{"formula": "B2 LuMg", "sg": "Pm-3m", "xc": "PET-OMAD-S (machine-learned potential)", "compression modulus [GPa]": 47}
{"formula": "YScInN₃", "sg": "#107", "xc": "PET-MAD-S 1.6 (machine-learned potential)", "compression modulus [GPa]": 176}
{"formula": "HfMoN₂", "sg": "#187", "xc": "SevenNet-0 (machine-learned potential)", "compression modulus [GPa]": 426}
{"formula": "face-centered cubic Li", "experiment": "Li (Im-3m): bulk modulus 13.3 GPa (single crystal, from single-crystal elastic constants)", "xc": "GGA-PBEsol", "compression modulus [GPa]": 14}
{"formula": "NbP", "sg": "I41md", "experiment": "bulk modulus 207 GPa (synchrotron XRD in a diamond anvil cell)", "xc": "GGA-PBEsol", "compression modulus [GPa]": 203}
{"formula": "hcp Ru", "case": "pressure: 4.5 GPa", "experiment": "Ru (P63/mmc) at ambient pressure: bulk modulus 320.8 GPa (298 K, isothermal)", "xc": "GGA-PBEsol", "compression modulus [GPa]": 371}
{"formula": "CsCl-type RuAl", "case": "pressure: 6 GPa", "experiment": "RuAl (Pm-3m) at ambient pressure: bulk modulus 208 GPa (polycrystal, experimental column of Table 8)", "xc": "PET-OMAD-S (machine-learned potential)", "compression modulus [GPa]": 231}
{"formula": "Mg₂SiGeO₆", "sg": "#146", "xc": "GGA-PBEsol", "compression modulus [GPa]": 189}